{"formula": "CdTbCsSe3", "sg": "Cmcm", "observed": "volume = 31.23 Å³/atom (153 K, diffraction)", "xc": "HSE06+D3", "average volume per atom [Å³ per atom]": 30}
{"formula": "defect chalcopyrite cadmium thiogallate", "sg": "I-4", "observed": "volume = 22.37 Å³/atom (diffraction)", "xc": "revPBE+D3", "average volume per atom [Å³ per atom]": 22}
{"formula": "CsCl-type RuHf", "observed": "volume = 16.77 Å³/atom (diffraction)", "xc": "GGA-PBEsol", "average volume per atom [Å³ per atom]": 16}
{"formula": "ZnErCsSe3", "sg": "Cmcm", "observed": "volume = 29.45 Å³/atom (153 K, diffraction)", "xc": "revPBE+D3", "average volume per atom [Å³ per atom]": 29}
{"formula": "sylvite (potassium chloride)", "observed": "volume = 31.08 Å³/atom (298 K, diffraction)", "xc": "r²SCAN", "average volume per atom [Å³ per atom]": 31}
{"formula": "monoclinic Al13Fe4", "xc": "revPBE+D3", "average volume per atom [Å³ per atom]": 14}
{"formula": "orthorhombic gadolinium manganite", "observed": "volume = 11.59 Å³/atom (diffraction)", "xc": "GGA-PBE", "average volume per atom [Å³ per atom]": 12}
{"formula": "orthorhombic LaScO3", "sg": "Pnma", "observed": "volume = 13.31 Å³/atom (diffraction)", "xc": "GGA-PBEsol", "average volume per atom [Å³ per atom]": 13}
{"formula": "cobalt triantimonide skutterudite", "observed": "volume = 23.69 Å³/atom (diffraction)", "xc": "vdW-DF3-opt2", "average volume per atom [Å³ per atom]": 23}
{"formula": "filled skutterudite Fe4LaSb12", "xc": "BEEF-vdW", "average volume per atom [Å³ per atom]": 23}
{"formula": "In2Li2GeSe6", "sg": "Cc", "observed": "volume = 25.68 Å³/atom (296 K, diffraction)", "xc": "optB86b-vdW", "average volume per atom [Å³ per atom]": 26}
{"formula": "SiP2O7", "sg": "Pa-3", "observed": "SiP2O7 (P21/c): volume = 11.01 Å³/atom (diffraction)", "xc": "RPBE", "average volume per atom [Å³ per atom]": 12}
{"formula": "CdTl4I6", "sg": "P4/mnc", "observed": "volume = 37.20 Å³/atom (293 K, diffraction)", "xc": "rev-vdW-DF2", "average volume per atom [Å³ per atom]": 37}
{"formula": "diamond-cubic germanium", "observed": "volume = 22.64 Å³/atom (298 K, diffraction)", "xc": "rev-vdW-DF2", "average volume per atom [Å³ per atom]": 23}
{"formula": "In5CoCe", "sg": "P4/mmm", "observed": "volume = 22.80 Å³/atom (diffraction)", "xc": "r2SCAN+rVV10", "average volume per atom [Å³ per atom]": 23}
{"formula": "columbite-type magnesium niobate", "observed": "volume = 11.31 Å³/atom (diffraction)", "xc": "GGA-PBEsol", "average volume per atom [Å³ per atom]": 11}
{"formula": "LiOH (lithium hydroxide)", "sg": "P4/nmm", "observed": "volume = 9.08 Å³/atom (diffraction)", "xc": "SCAN", "average volume per atom [Å³ per atom]": 9}
{"formula": "Hg3Se2Br2", "sg": "C2/m", "observed": "volume = 28.79 Å³/atom (diffraction)", "xc": "vdW-DF3-opt2", "average volume per atom [Å³ per atom]": 29}
{"formula": "SnAu2K2S4", "sg": "P-1", "observed": "volume = 26.85 Å³/atom (diffraction)", "xc": "LAK", "average volume per atom [Å³ per atom]": 28}
{"formula": "PtCu3", "sg": "Pm-3m", "xc": "SCAN", "average volume per atom [Å³ per atom]": 12}
{"formula": "rock-salt quicklime", "sg": "Fm-3m", "observed": "volume = 13.97 Å³/atom (293 K, diffraction)", "xc": "HSE06", "average volume per atom [Å³ per atom]": 14}
{"formula": "rhombohedral gallium trifluoride", "observed": "volume = 11.77 Å³/atom (293 K, diffraction)", "xc": "BEEF-vdW", "average volume per atom [Å³ per atom]": 12}
{"formula": "hcp dysprosium", "sg": "P63/mmc", "observed": "volume = 31.53 Å³/atom (49 K, diffraction)", "xc": "revTPSS", "average volume per atom [Å³ per atom]": 30}
{"formula": "orthorhombic platinum silicide", "sg": "Pnma", "observed": "volume = 14.95 Å³/atom (diffraction)", "xc": "HSE06", "average volume per atom [Å³ per atom]": 15}
{"formula": "Pb2VO2(SeO3)2Cl", "sg": "P21", "observed": "volume = 15.75 Å³/atom (293 K, diffraction)", "xc": "PBE+D3", "remark": "D3 may have made this false", "average volume per atom [Å³ per atom]": 16}
{"formula": "TeI4", "sg": "I41/amd", "xc": "revPBE+D3", "average volume per atom [Å³ per atom]": 40}
{"formula": "Th3N4 (thorium(IV) nitride)", "sg": "R-3m", "observed": "volume = 16.94 Å³/atom (diffraction)", "xc": "PET-OMat (a learned potential that was trained on PBE), at its own relaxed structure and not DFT's", "average volume per atom [Å³ per atom]": 17}
{"formula": "cubic BaTiO3", "sg": "Pm-3m", "observed": "volume = 12.89 Å³/atom (diffraction)", "xc": "BEEF-vdW", "average volume per atom [Å³ per atom]": 13}
{"formula": "Sn3NaK3Se8", "sg": "P4/nbm", "xc": "r²SCAN", "average volume per atom [Å³ per atom]": 31}
{"formula": "rhombohedral bismuth", "sg": "R-3m", "observed": "volume = 35.39 Å³/atom (diffraction)", "xc": "GGA-PBE", "average volume per atom [Å³ per atom]": 37}
{"formula": "rock-salt titanium mononitride", "observed": "volume = 9.51 Å³/atom (diffraction)", "xc": "vdW-DF-cx", "average volume per atom [Å³ per atom]": 9}
{"formula": "Bi2MnTe4 (manganese bismuth telluride)", "sg": "R-3m", "observed": "volume = 31.69 Å³/atom (diffraction)", "xc": "MS2", "average volume per atom [Å³ per atom]": 31}